Calculated properties

When Co3 Ni2 Pt1 in I4₁/amd (+1.2% biaxial strain in the (001) plane) is calculated with DFT-PBEsol, the atomic volume is 11.4 A^3/atom. When C₃H₃N₇O₃ in P-1 (+1.6% biaxial strain in the (100) plane) is calculated with PET-MAD-S 1.6+D3(BJ) (machine-learned potential), the atomic volume is 11.0 A^3/atom. When unstrained C3H3N7O3 (P-1) is measured, the volume is 10.86 Å³/atom (150 K, diffraction). When Cd2 Ge8 S5 Se1 Te4 in Cm is calculated with DFT (r2SCAN), the atomic volume is 24.3 A^3/atom. We ran HSE12s on In2 Ni5 in Cccm (+3% biaxial strain in the (001) plane) and found that its atomic volume is 13.7 A^3/atom.